Computed values

HSE06 hybrid DFT predicts that rhombohedral NaAgYInI6 [No. 146] (+1% isotropic strain within the (0001) plane) has a theoretical energy band gap of 3.26 eV.

DFT (PBEsol) gives rhombohedral Pd5In [No. 155] a bulk modulus of 182 GPa.

rev-vdW-DF2 gives tetragonal Cu2GaBTe4 [No. 82] (uniaxially strained by -1% along [100]) a total energy per atom referenced to zero strain of 0.371 meV atom⁻¹ and a uniaxial stress (tension positive) of -0.484 GPa.

PET-MAD-S 1.6+D3(BJ) (machine-learned potential) predicts that monoclinic Cs2K3NaH4Cl2 [No. 5] has a bulk modulus of 13 GPa.

DFT (PBEsol) gives cubic perovskite LiTaO3 an average volume per atom of 12.2 Å³ per atom. When LiTaO3 (R3c) is measured, the volume is 10.57 Å³/atom (293 K, diffraction).

SevenNet-0 (machine-learned potential) predicts that monoclinic Ag3PdNi [No. 10] has a Hill-averaged shear modulus GH of 29.16 GPa, a Young's modulus (Voigt–Reuss–Hill average) of 81.21 GPa, a maximum phonon frequency at Γ (simulation cell) of 217.4 cm⁻¹, an energy relative to the composition-weighted average of Pd4Ni and Ag4Ni in their R-3m forms of -25.22 meV atom⁻¹, a ν_VRH of 0.393 and a polycrystalline longitudinal sound velocity of 4.024 km s⁻¹.

SevenNet-0 (machine-learned potential) gives orthorhombic Mg2SiTe2Se2 [No. 42] (remark: doubtful: it relaxed to a cell whose proportions differ from the given one's by over 8%) a Hill-averaged shear modulus GH of 10.30 GPa, a Young's modulus (Voigt–Reuss–Hill average) of 27.37 GPa, a maximum phonon frequency at Γ (simulation cell) of 413.7 cm⁻¹, an energy relative to the composition-weighted average of Mg2SiSe4 and Mg2SiTe4 in their I-42m forms of -6.458 meV atom⁻¹, a ν_VRH of 0.328 and a polycrystalline longitudinal sound velocity of 3.236 km s⁻¹.

HISS+SOC gives trigonal Cd3Ga2 [No. 164] (remark: without LO-TO splitting) a maximum zone-center phonon frequency (no LO-TO splitting) of 142 cm⁻¹.

DFT-LDA gives hexagonal TiWRuC [No. 187] a theoretical energy band gap of 0.00 eV.

r2SCAN meta-GGA predicts that cubic In4BiSb3 [No. 215] (uniaxially strained by +0.8% along [001]) has a theoretical energy band gap of 0.00 eV.

r2SCAN meta-GGA gives Fr3OI [P63/mmc] a formation energy per atom of -1.43 eV/atom.

SOGGA gives triclinic TlIn3H4S4 [No. 1] a conduction-band effective mass of 0.30 m_0.

r²SCAN+rVV10 gives triclinic GaBr2I [No. 2] (P = 6 GPa) an average volume per atom of 27.0 Å³ per atom.

r2SCAN meta-GGA gives monoclinic Ba3Sr3As2PBr3 [No. 8] (+2.4% isotropic strain within the (010) plane) a longest Ba–X distance (X = first-shell neighbor) of 3.620 angstrom and a strain along the (010) plane normal of -1.425 %.

r²SCAN+rVV10 predicts that orthorhombic TaW3Ru2 [No. 65] (cell parameters taken from TaW3Ag2) has a D(E) averaged from about 0.2 eV below to about 0.2 eV above EF of 1.208 states/eV per atom.

r2SCAN meta-GGA predicts that monoclinic LiO8 [No. 8] (+4.5% [010]/[100] shear strain) (remark: doubtful: the cells may differ in a second way, such as a distortion that only some of them made, so their differences needn't come from the stated change) has a D(E) averaged from about 0.2 eV below to about 0.2 eV above EF of 0.290 states/eV per atom, a total energy per atom referenced to zero strain of 1.706 meV atom⁻¹ and a shear stress σs of 1.291 GPa.

DFT (PBEsol) gives rhombohedral NaLaSSe [No. 160] an elastic modulus C13 of 22.70 GPa, an elastic modulus C33 of 46.23 GPa, an elastic modulus C44 of 19.60 GPa, a ν_VRH of 0.255, a polycrystalline longitudinal sound velocity of 3.985 km s⁻¹ and a transverse elastic wave velocity in the polycrystal of 2.285 km s⁻¹.

DFT-LDA gives monoclinic Sb3GaSe2S2Te2 [No. 8] (remark: doubtful: it includes the strain energy of another functional's geometry) a formation energy per atom of -0.23 eV/atom.

PET-MAD-S 1.6+D3(BJ) (machine-learned potential) predicts that orthorhombic K3RbF4 [No. 65] has an average volume per atom of 19.3 Å³ per atom.

DFT (PBEsol) predicts that cubic Hf2WPt [No. 225] has a bulk modulus of 200 GPa.

SCAN predicts that rhombohedral KPO3 [No. 160] has a theoretical energy band gap of 3.68 eV.

HSE06 hybrid DFT predicts that monoclinic BaTiTa2O8 [No. 12] (cell parameters taken from BaTiV2O8) has a mean distance to the closest neighbouring atom of 1.904 angstrom and a ⟨d⟩ from the Ta site to its 4 NNs of 1.837 angstrom.

MACE-MPA-0 (machine-learned potential) predicts that Z-phase TaCrN [P4/nmm] has a lowest optical phonon frequency at Γ (imaginary shown as negative) of 74.67 cm⁻¹.

DFT (PBEsol) predicts that rhombohedral Ag3AuTe2 [No. 155] (remark: doubtful) has a one-third of the trace of the high-frequency dielectric tensor of 13.76 and a directionally averaged long-wavelength refractive index of 3.709.